DFT results

PBE+U run on CoScCa3O6 in R-3c finished: volume = 11.8 Å3/atom
PET-OMat-S (machine-learned potential) run on HfV3O8 in Pm finished: volume = 17.6 Å3/atom
r²SCAN+rVV10 run on GeSnS3Se in P3m1, biaxial ε_∥ = -4.5%, (0001) plane finished: volume = 20.9 Å3/atom
DFT (PBE) run on RbKMnF4 in I4mm, -1.5% biaxial strain in the (100) plane finished: volume = 17.7 Å3/atom
MACE-MPA-0+D3(BJ) (machine-learned potential) run on NbP in I41md finished: volume = 15.1 Å3/atom
DFT (PBE) run on GaLiS2 in P-3m1, biaxial ε_∥ = -3%, (0001) plane finished: volume = 16.0 Å3/atom [measured: unstrained GaLiS2 (Pna21): volume = 20.01 Å³/atom (diffraction)]
DFT (PBEsol) run on rock-salt HfN in Fm-3m finished: volume = 11.4 Å3/atom [measured: volume = 11.53 Å³/atom (diffraction)]
PW91 run on WC-type VN finished: volume = 8.7 Å3/atom [measured: VN (Fm-3m): volume = 8.82 Å³/atom (293 K, diffraction)]